Calculated properties

Calculations on GaAl$_{3}$P$_{4}$S$_{12}$Se$_{4}$ (space group P1, #1) (biaxially strained by -1% in the (001) plane) with HSE06 yield a calculated smallest direct gap of 3.186 eV.

With CAM-B3LYP, we obtain for wurtz-kesterite ZnCu$_{2}$SiS$_{4}$ a calculated smallest direct gap of 6.046 eV. In the lab, ZnCu2SiS4 (wurtz-stannite, Pmn21) shows a smallest direct gap of 3.32 eV (300 K).

Calculations on BiZnMg$_{3}$CsAs$_{2}$ (space group Pmm2, #25) with TASK yield a calculated smallest direct gap of 1.594 eV.

Calculations on HgCu$_{2}$SiSeS$_{2}$Te (space group Cm, #8) with revM11 yield a calculated smallest direct gap of 5.698 eV.

Calculations on W4TeS7 (space group R3m) with LDA yield a calculated smallest direct gap of 1.617 eV.

With PBEsol, we obtain for ZrO$_{2}$ (space group Pca2$_{1}$, #29) a calculated smallest direct gap of 3.955 eV. In experiments on ZrO2 (monoclinic, P21/c), the smallest direct gap is 5.3 eV (electron energy loss spectroscopy).

With HSE06, we obtain for PbZnKCs (space group Ama2, #40) (at the lattice parameters of CsKCdPb) a calculated smallest direct gap of 0.569 eV.

With evGW0@r2SCAN, we obtain for Al$_{2}$TeSe (space group P6$_{3}$mc, #186) a calculated smallest direct gap of 2.816 eV.

With B1WC, we obtain for beta-InSe (P = 1 GPa) a calculated smallest direct gap of 1.216 eV. In the lab, InSe (P63/mmc) at ambient pressure shows a band gap of 1.34 eV (single crystal, 17 K, optical absorption edge).

Calculations on C$_{3}$S$_{2}$ (space group Cmce, #64) ([100]–[010] shear strain: +1.5%) with PBE0 yield a calculated smallest direct gap of 3.624 eV.

Calculations on BeCdPb$_{2}$Se$_{4}$ (space group P3m1, #156) with LDA yield a calculated smallest direct gap of 1.037 eV.

With HSE06, we obtain for Al$_{4}$In$_{2}$As$_{5}$P (space group P3m1, #156) a calculated smallest direct gap of 1.755 eV and a hole mass (harmonic mean over directions) of 0.267 m_e.

With SCC-DFTB+LJ (tight binding), we obtain for C$_{18}$H$_{12}$N$_{2}$S$_{2}$ (space group P$\bar{1}$, #2) (P = 2 GPa) a calculated smallest direct gap of 0.851 eV.

Calculations on Bi$_{2}$Sr$_{2}$O$_{2}$Se$_{3}$ (space group C2/m, #12) (biaxially strained by -3% in the (001) plane) with HSE06 yield a calculated smallest direct gap of 1.942 eV, an energy relative to the unstrained cell of 14.40 meV/atom and a mean in-plane stress, positive in tension of -3.199 GPa.

With PBEsol, we obtain for C$_{12}$H$_{10}$Br$_{2}$CdN$_{2}$O$_{4}$ (space group P$\bar{1}$, #2) (at the lattice parameters of C$_{12}$H$_{10}$Cl$_{2}$CdN$_{2}$O$_{4}$) a calculated smallest direct gap of 1.989 eV.

With TPSSh, we obtain for In2Al3As3P2 (space group Imm2) a calculated smallest direct gap of 1.828 eV.